Simulation summary

When K4PdAs2 (R-3m, #166) is calculated with GGA-PBEsol, the V/N is 34.7 A^3/atom. Measurements on YSb (Fm-3m) find a volume of 29.28 Å³/atom (diffraction). We ran PET-OMat-S (machine-learned potential) on rocksalt YSb and found that its V/N is 29.9 A^3/atom.